When LuAuO2 (R-3m, No. 166) is calculated with r2SCAN meta-GGA, the volume per atom is 16 A^3/atom. We ran GGA-PBEsol on Al10N8AsP (C222, No. 21) and found that its volume per atom is 12 A^3/atom. When Mg2RuCu (P4/mmm, No. 123) (+1% biaxial strain in the (110) plane) is calculated with r2SCAN meta-GGA, the volume per atom is 15 A^3/atom. We ran HSE06 hybrid DFT on Li2AgF3 (P-3m1, No. 164) (at 1.5 GPa) and found that its volume per atom is 10 A^3/atom. When C2H4N4 (P2_1/c, No. 14) is calculated with rVV10, the volume per atom is 10 A^3/atom. In experiments on it, the volume is 10.49 Å³/atom (diffraction). When ordered MgSn0.5Ge0.5P2 (I-4, No. 82) is calculated with WC, the volume per atom is 23 A^3/atom. When Sc4ZrO (C2/c) (+1.5% uniaxial strain along [100]) is calculated with GGA-PBEsol, the volume per atom is 19 A^3/atom. We ran GGA-PBEsol on UPtCu4 (F-43m, No. 216) and found that its volume per atom is 14 A^3/atom. We ran rVV10 on C10H4Bi2S2 (P21/c) (+1% biaxial strain in the (001) plane) and found that its volume per atom is 15 A^3/atom. We ran r2SCAN meta-GGA on Ca2LaAuTe4 (P2/m, No. 10) and found that its volume per atom is 32 A^3/atom. We ran GGA-PBEsol on Sc4Si3GeO14 (R-3m) and found that its volume per atom is 9 A^3/atom. When Cd4S3Te (C2/m) is calculated with GGA-PBEsol, the volume per atom is 22 A^3/atom. When ordered Cs0.5Na0.5BiTi2O6 (Amm2, No. 38) is calculated with GGA-PBEsol, the volume per atom is 14 A^3/atom. We ran HSE12s on Pd5NiGe4 (Pm) (+0.75% uniaxial strain along [100]) and found that its volume per atom is 15 A^3/atom. When CrFe3 (P-6m2, No. 187) is calculated with MEAM (force field), the volume per atom is 12 A^3/atom. When ZrNiZnSi2 (I-4m2) is calculated with TM, the volume per atom is 14 A^3/atom. When ScTaS4 (P2/m, No. 10) is calculated with BEEF-vdW, the volume per atom is 23 A^3/atom. When VRe (Imma, No. 74) is calculated with r2SCAN meta-GGA, the volume per atom is 14 A^3/atom. We ran rev-vdW-DF2 on SnH3Cl (Cmc2_1, No. 36) (at 1 GPa) and found that its volume per atom is 16 A^3/atom. We ran GGA-PBEsol on BaAu2Si (R3m, No. 160) and found that its volume per atom is 24 A^3/atom. We ran r²SCAN+rVV10 on Ge4SiC3 (Pmm2) (at 2 GPa) and found that its volume per atom is 16 A^3/atom. When caesium hexachloroniobate(V) (CsNbCl6) (R-3m, No. 166) is calculated with PET-MAD-S 1.6 (machine-learned potential), the volume per atom is 32 A^3/atom. When bismuth indate (BiInO3) (Pcca, No. 54) is calculated with HSE06 hybrid DFT, the volume per atom is 16 A^3/atom. Experiment gives BiInO3 (Pna21) a volume of 13.99 Å³/atom (diffraction). When CrAu2 (Pnma) (at 6 GPa) is calculated with GGA-PBEsol, the volume per atom is 16 A^3/atom. When In2Ga2PAs3 (Cmm2) is calculated with PET-MAD-S 1.6 (machine-learned potential), the volume per atom is 25 A^3/atom. We ran MACE-MPA-0 (machine-learned potential) on InPbI3 (Cmcm) and found that its volume per atom is 43 A^3/atom. When NaCuI6 (P-1, No. 2) is calculated with PET-OMAD-S (machine-learned potential), the volume per atom is 39 A^3/atom. When RbCrTe2O8 (P-3, No. 147) is calculated with GGA-PBEsol, the volume per atom is 17 A^3/atom. When ordered SnMgSe0.5Te1.5 (R-3m, No. 166) is calculated with GGA-PBEsol, the volume per atom is 27 A^3/atom. We ran rVV10 on CH4N2S (Pmc21) (at 1 GPa) and found that its volume per atom is 10 A^3/atom. We ran r2SCAN meta-GGA on AuRhGeS4 (Imma, No. 74) (-0.75% biaxial strain in the (100) plane) and found that its volume per atom is 18 A^3/atom. We ran r2SCAN meta-GGA on Rh4Co6NiRu (P-1, No. 2) (remark: doubtful) and found that its volume per atom is 12 A^3/atom.